Lattice constant a: calculated and measured

GdPd2P2 (I4/mmm). In the lab it is 4.081 Å (ThCr2Si2 type, X-ray powder diffraction). Calculations give 4.124 Å with DFT (PBE) and 4.058 Å with DFT (PBEsol).

LaAu2Ge2 (I4/mmm). In the lab it is 4.422 Å (ThCr2Si2-type tetragonal, 300 K, powder XRD). Calculations give 4.388 Å with DFT-LDA, 4.499 Å with DFT (PBE), 4.467 Å with DFT (r2SCAN), 4.614 Å with B3LYP, 4.472 Å with PBE0, 4.483 Å with hybrid DFT (HSE06), 4.452 Å with r²SCAN+D4 and 4.412 Å with DFT (PBEsol).

hexagonal WSi2 (P6422). Measurements give 4.614 Å (hexagonal) and 4.61 Å (hexagonal C40). Calculations give 4.583 Å with DFT (PBEsol), 4.58 Å with DFT (r2SCAN) and 4.614 Å with DFT (PBE).

Sr2NiReO6 (I4/m). Experiment gives 5.545 Å (neutron diffraction). Calculations give 5.514 Å with DFT (r2SCAN).